First-principles data

AgNi2Ga (P4/mmm) was studied in DFT-PBEsol, where its cell volume per atom equals 13 Å^3/atom.
Mg2Si (Fm-3m) was studied in DFT-PBEsol, where its lowest optical phonon frequency at Γ (imaginary shown as negative) equals 260.8 1/cm, its direction-averaged lattice contribution to the thermal conductivity at 300 K equals 11.03 W/mK and its average lattice thermal conductivity of the isotopically pure crystal at 300 K equals 11.74 W/mK. Experimentally, it has a thermal conductivity of 7.91 W/(m K).
KCuO (I4/mmm) (+3% isotropic strain within the (001) plane) was studied in SOGGA, where its lowest optical phonon frequency at Γ (imaginary shown as negative) equals 66.59 1/cm.
Within DFT-r2SCAN, BaCa2P2 (P-3m1) is found to have an E_form of -1.3 eV atom⁻¹.
Within LAK, CaCd5As4 (P-3m1) (remark: doubtful: it includes the strain energy of another functional's geometry) is found to have an E_form of -0.4 eV atom⁻¹.
Ta2Se (P4/nmm) (-2.4% [110] uniaxial strain, lateral dimensions fixed) was studied in rVV10, where its lowest optical phonon frequency at Γ (imaginary shown as negative) equals 45.09 1/cm.
Within AM05, Sr2Cu2MgO2S2 (I4/mmm) is found to have a computed band gap of 1.6 eV.
Within DFT-PBEsol, AlB3N4 (P-4m2) (+3.6% isotropic strain within the (001) plane) is found to have an E_strained − E_unstrained of 34.80 meV per atom and an average of the two in-plane principal stresses (tension taken as positive) of 21.31 GPa.
MgSiP2O8 (C2/m) was studied in DFT-PBEsol (remark: without LO-TO splitting), where its maximum zone-center phonon frequency (no LO-TO splitting) equals 1228 1/cm.
ScZr3C (Pm-3m) was studied in MACE-MPA-0 (machine-learned potential) (remark: without LO-TO splitting), where its maximum zone-center phonon frequency (no LO-TO splitting) equals 370 1/cm.
Within DFT-HSE06, CaV2O6 (C2/m) is found to have a cell volume per atom of 15 Å^3/atom.
AgKH2 (R3m) was studied in vdW-DF3-opt2, where its effective mass of electrons equals 0.40 mₑ.
CaAg4Sb2 (R-3m) was studied in mBEEF, where its E_form equals -0.4 eV atom⁻¹.
double perovskite Rb2NaInF6 was studied in r²SCAN+D3(BJ), where its cell volume per atom equals 16 Å^3/atom.
Mo5As2P3 (P-6m2) was studied in DFT-HSE06, where its density of states N(E) averaged over approximately EF ± 0.2 eV equals 0.328 states/eV per atom.
Within WC, ordered TiNiGe0.5Si0.5 (P4mm) (remark: doubtful: it includes the strain energy of another functional's geometry) is found to have an E_form of -0.7 eV atom⁻¹.
Within DFT-r2SCAN, BaSi2 (P6/mmm) (-1% isotropic strain within the (11-20) plane) is found to have a unit-cell parameter a of 4.103 Å, a unit cell dimension c of 5.065 Å, a mass density of 4.297 g/cc, a nearest-neighbor distance averaged over all atoms of 2.737 Å, a min. Ba–1NN distance of 3.448 Å and a maximum first-shell Ba–neighbour separation r_max of 3.493 Å. Experiment gives unstrained BaSi2 (P6/mmm) a = 4.39, c = 4.83 Å (diffraction). Experiment gives unstrained BaSi2 (orthorhombic BaSi2 type, Pnma) a density of 3.54 g/cm³.
Within DFT-HSE06, AgBa2TlI6 (R3) (fixed KBa2TlI6 cell) is found to have a computed band gap of 3.9 eV.
Within MACE-MPA-0 (machine-learned potential), Hf4CuGa (I422) (fixed Ta4CuGa cell) (remark: without LO-TO splitting) is found to have a maximum zone-center phonon frequency (no LO-TO splitting) of 282 1/cm.
Within DFT-r2SCAN, Sc2YN3 (P21/m) (remark: without LO-TO splitting) is found to have a maximum zone-center phonon frequency (no LO-TO splitting) of 638 1/cm.
Within DFT-HSE06, Sc2NiAs (Amm2) (-2% isotropic strain within the (001) plane) is found to have a lowest optical phonon frequency at Γ (imaginary shown as negative) of 141.6 1/cm.
MgMoAu2 (P4/mmm) was studied in BLYP, where its computed band gap equals 0.0 eV.
Pt2S3Te (P3m1) (+1.5% biaxial strain in the (0001) plane) was studied in r²SCAN+D3(BJ), where its computed band gap equals 0.0 eV.
Within DFT-PBEsol, BaTiV2O8 (P-3m1) is found to have a C33 of 101.8 GPa, a C44 of 29.85 GPa, a ν_VRH of 0.308, a vL (polycrystal) of 5.691 km/s, an isotropic aggregate VS of 2.996 km/s and a Debye temperature ΘD from the average sound velocity of 401.4 K.